Crystal & Space group & Case & expt. & Theory & Remark & Result \\
\hline
In$_{2}$Ga$_{4}$Te$_{3}$S$_{3}$ & - & nanosheet & - & r²SCAN+D3(BJ) & doubtful & ionization energy 5.75 eV \\
LaIr3Zn2 & P6/mmm & neutral Zn interstitial, 36-atom cell & - & vdW-DF-C09 & - & density of states within about 0.4 eV of the Fermi level 0.716 states/eV per atom \\
Cu4CdHgSn2Te8 & Amm2 & - & - & DFT (LDA) & doubtful: it includes the strain energy of another functional's geometry & formation energy -0.13 eV per atom \\
PtAu$_{3}$ & R-3m & (11-20) face, 8.5 Å film & - & DFT (r2SCAN) & - & mean distance to the nearest neighbour 2.745 Å; distance between the film's outermost nuclei 7.103 Å; shortest distance between two atoms 2.606 Å \\
NbV5MoMn & Amm2 & - & - & SevenNet-0 (machine-learned potential) & - & formation energy -0.09 eV per atom \\
BaAgSi & Immm & (100) face, 4.5 Å film & - & DFT (r2SCAN) & - & mean distance to the nearest neighbour 2.720 Å; distance between the film's outermost nuclei 2.708 Å; shortest distance between two atoms 2.265 Å \\
Pt$_{8}$In & I4/mmm & - & - & DFT (r2SCAN) & - & formation energy -0.19 eV per atom \\
MgTe (magnesium telluride) & R-3m & - & MgTe (F-43m): band gap = 3.5 eV (quoted in the Experimental column of Table 1) & rMS-RPBEl & - & calculated smallest direct gap 2.816 eV \\
Ti$_{4}$ZnGa$_{11}$ & P4mm & - & - & DFT-PBEsol & - & bulk modulus 112 GPa \\
HfWSi & Pnma & Ga-for-Si substitution (Ga$_{Si}$), 1 in 8 & - & hybrid DFT (HSE06) & - & density of states within about 0.4 eV of the Fermi level 0.280 states/eV per atom \\
Cu3AsS4 & P-43m & B substituting for Cu, 1 in 12 & - & DFT-PBEsol & - & density of states within about 0.4 eV of the Fermi level 0.362 states/eV per atom \\
USiS & P4/nmm & - & - & HISS & - & largest spin moment on one atom 1.832 μB \\
TiCo$_{8}$ & I4/mmm & - & - & DFT (r2SCAN) & doubtful & density of states within about 0.4 eV of the Fermi level 0.779 states/eV per atom; spin polarisation near the Fermi level -64.39 %; largest spin moment on one atom 1.784 μB \\
wolframite-type gallium tantalate & - & - & - & SOGGA & doubtful: it includes the strain energy of another functional's geometry & formation energy -2.48 eV per atom \\
MgGaAlS$_{3}$Se & P1 & - & - & revPBE0 & - & calculated band gap 4.64 eV \\
Y$_{2}$HfN$_{3}$ & P-3m1 & Sn-for-Hf substitution (Sn$_{Hf}$), 1 in 4 & - & vdW-DF-cx & - & density of states within about 0.4 eV of the Fermi level 0.224 states/eV per atom \\
Al6TeSe5 & - & sheet & - & DFT (r2SCAN) & - & electron affinity 3.14 eV \\
Sr$_{2}$PdZn & R3m & (11-20) face, 4.4 Å film & - & DFT-PBEsol & - & density of states within about 0.2 eV of the Fermi level 0.408 states/eV per atom \\
MgZn4Se4Te & Imm2 & (010) surface, 6.1 Å film & - & DFT (r2SCAN) & - & electron affinity 3.50 eV \\
RuPd3SiGe3 & Pm & - & - & hybrid DFT (HSE06) & - & density of states within about 0.4 eV of the Fermi level 0.218 states/eV per atom \\
RbLiPbCl$_{6}$ & P312 & neutral Kr interstitial (Kr$_{i}$), 27-atom cell, from the pure elements & - & DFT-PBEsol & - & formation energy 0.51 eV \\
InGa$_{2}$As$_{3}$ & Pmm2 & neutral Ga antisite on the In site (Ga$_{In}$), 24-atom cell & - & hybrid DFT (HSE06) & - & calculated widest gap near the Fermi level 0.848 eV; calculated gap between filled and empty levels 0.848 eV \\
D0c AlPt$_{3}$ & - & substitutional bismuth impurity at the aluminum site, 1 of 8 replaced & - & DFT (r2SCAN) & - & lattice constant a 5.533 Å; lattice constant c 7.889 Å; mean distance from the doped site to its 12 nearest neighbours 2.867 Å; change in volume per atom 2.304 % \\
GdFe$_{2}$B$_{2}$ & I4/mmm & (100) face, 5.4 Å film & - & hybrid DFT (HSE06) & doubtful: it includes the strain energy of another functional's geometry & surface energy 2.06 J/m² \\